First-principles data

1. Ge₆SSe₃Sn₂Te₄ (Pm): GW (G0W0@PBEsol) (remark: doubtful: the k-points may have missed a band edge, or a crossing of bands) calculated band gap 0.36 eV
2. BaBi2O4 (C2/m): EV93 calculated band gap 2.91 eV
3. LaNb2Al4 (I4/mmm), (100) surface, 14.0 Å film: HSE06 calculated band gap 0.00 eV
4. Br₂I₂Ra (P1): HSE06 calculated band gap 2.67 eV
5. AgSrZn (P-62m): HSE06 calculated band gap 0.00 eV
6. (110) Fe₄Hf₃Zr surface (P4/mmm), 8.8 Å film: r²SCAN calculated band gap 0.00 eV
7. (110) Fe₄NiPt₃ surface (P4/mmm), 9.4 Å film: SOGGA calculated band gap 0.00 eV
8. (11-20) Al₆CoCu₂Ru surface (P3m1), 4.1 Å film: GGA-PBEsol calculated band gap 0.00 eV
9. In₂NaNi₂ (P-1): HISS calculated band gap 0.00 eV
10. (001) Cu₄Si₂Y₃ surface (C2/m), 7.7 Å film: HISS calculated band gap 0.00 eV
11. (100) ytterbium nickel borocarbide surface (I4/mmm), 5.2 Å film: HSE06 calculated band gap 0.00 eV [experiment: bulk YbNi2B2C (I4/mmm): band gap 0 eV (a metal, no gap)]
12. AsC₂Hf₄Te (P-6m2): GGA-PBEsol calculated band gap 0.00 eV